Simulation summary

Formula & Space group & System & Functional & Remark & Result & experiment \\
\hline
WS3 & P4/ncc & - & HISS & - & calculated band gap 2.18 eV & - \\
Hf2TiTe6 & C2/m & - & rVV10 & - & volume 30.3 Å³/atom & - \\
monoclinic CdZnSSe & Cm & - & DD-RSH-CAM & - & calculated smallest direct gap 2.553 eV & Cd0.5Zn0.5S0.5Se0.5 (wurtzite, P63mc): band gap = 2.43 eV (film, 300 K, optical transmission) \\
wolframite indium tantalate & - & - & hybrid DFT (HSE06) & - & calculated smallest direct gap 5.532 eV & - \\
tetragonal ScPdCuGe2 & I-4m2 & -3.6% biaxial strain in the (001) plane, other dimensions held & DFT (r2SCAN) & - & density of states within about 0.2 eV of the Fermi level 0.332 states/eV per atom; energy relative to the unstrained cell 36.98 meV/atom; mean in-plane stress, positive in tension -10.96 GPa & - \\
rhombohedral TiNbCN & R-3m & - & DFT (PBEsol) & - & bulk modulus 298 GPa & - \\
ZnSiSb2 & Pna21 & - & DFT (r2SCAN) & doubtful & static permittivity 14.2 & - \\
tetragonal DyMn2GeSi & I4mm & on the lattice of LaMn2GeSi & DFT (PBEsol) & - & mean distance to the nearest neighbour 2.533 Å; mean distance from the Dy site to its 16 nearest neighbours 3.220 Å & - \\